Computed values

[BEEF-vdW] orthorhombic Ga₂Ta₃Zr [Fmm2] (remark: doubtful: it includes the strain energy of another functional's geometry): formation energy = -0.26 eV per atom
[HSE06+D3] rhombohedral BiCuSeTe [R3̄m], two-dimensional structure, 1-layer: calculated band gap = 1.00 eV
[GAM] cubic Au₂ScMg [Fm3̄m], neutral Va_Mg, simulation box of 64 atoms: density of states within about 0.4 eV of the Fermi level = 0.610 states/eV per atom
[DFT (r2SCAN)] orthorhombic ordered Ga₀.₅Al₀.₅As [Imm2]: volume = 18.7 Å³ per atom
[DFT (r2SCAN)] tetragonal NbTi₄Hf₂N₇ [I4mm], Zr_Ti (site 4 of 4), x_Zr = 25%: lattice constant a = 3.123 Å, lattice constant c = 30.90 Å, mean distance from the doped site to its 6 nearest neighbours = 2.256 Å, change in volume per atom = 3.368 %
[DFT (PBEsol)] tetragonal Ru₂ErSi₂ [I4/mmm]: volume = 16.2 Å³ per atom [experiment: volume 15.91 Å³/atom (diffraction)]
[PET-MAD-S 1.6 (machine-learned potential)] orthorhombic CuRh₆Mg₅ [Immm]: bulk modulus = 129 GPa
[PET-OMat-S (machine-learned potential)] tetragonal NdTeCl [P4/nmm]: volume = 27.5 Å³ per atom
[hybrid DFT (HSE06)] orthorhombic VTiO₄ [Pnc2], neutral Va_V, supercell size: 24 atoms, reference: pure elements (remark: doubtful: it includes the strain energy of another functional's geometry): formation energy = 9.44 eV
[PBEsol+SOC] delafossite cuprous ferrite [R3̄m], Zn_Cu, x_Zn = 25%: density of states within about 0.4 eV of the Fermi level = 0.680 states/eV per atom, net spin moment of the cell = 17.93 μB, largest spin moment on one atom = 3.786 μB, largest orbital moment on one atom, in size = 0.038 μB
[DFT (PBEsol)] monoclinic Y₆CSe₃S₂(100) surface [C2/m], d_slab = 9.5 Å: surface energy = 1.35 J/m²
[DFT (r2SCAN)] TiWB2 [Amm2]: density of states within about 0.2 eV of the Fermi level = 0.191 states/eV per atom, mean Fermi velocity = 4.958 10⁵ m/s
[DFT (r2SCAN)] InGa4NAs4 [R3m], (11-20) surface, 7.8 Å film: mean distance to the nearest neighbour = 2.289 Å, distance between the film's outermost nuclei = 6.635 Å, shortest distance between two atoms = 1.851 Å
[PET-OMat-S (machine-learned potential)] chalcopyrite AgInS2 [I-42d], Ru substituting for In, 1 in 8: substitution energy = 2.41 eV
[DFT (r2SCAN)] tetragonal InFeZr₂(110) surface [P4/mmm], d_slab = 4.4 Å (remark: doubtful): work function = 3.98 eV
[DFT (PBEsol)] Sc4CdZnO8 [F-43m], neutral O vacancy (next to 3 Sc and 1 Zn), 28-atom cell, from the pure elements: formation energy = 5.64 eV
[MS-PBEl] ZnBa, (110)-oriented film, ~11 Å thick, outermost Ba replaced by Ca: work function = 2.88 eV
[r²SCAN+rVV10] rhombohedral Al₂CuAg₂ [R3m], Pd_Cu, 1/7 substitution: substitution energy = -1.10 eV
[PET-OMat-S (machine-learned potential)] tetragonal AlIr₂HfSr [I4̄m2], neutral Va_Sr, supercell size: 25 atoms, reference: pure elements: formation energy = 2.97 eV
[rev-vdW-DF2] trigonal VHfBr₆ [P3̄1m], Se_Br, 1/18 substitution: net spin moment of the cell = 7.999 μB, largest spin moment on one atom = 2.432 μB
[DFT (r2SCAN)] monoclinic Mo₂W₃Ta₂ [C2/m], neutral Mo_W (8-fold site), simulation box of 28 atoms: density of states within about 0.4 eV of the Fermi level = 0.518 states/eV per atom
[PBEsol+SOC] AgPd₆Fe₂, (001)-oriented film, approximately 8 Å thick, indexed in the unit cell of the ordered structure: net magnetic moment = 0.97 μB per atom
[DFT (PBEsol)] In3AlSb4 [P3m1], neutral Sb vacancy (site 4 of 4), 32-atom cell: calculated gap between filled and empty levels = 0.000 eV
[PET-OMAD-S (machine-learned potential)] hexagonal BiBaLi [P6₃/mmc], Sb_Bi, 1/8 substitution: substitution energy = -0.26 eV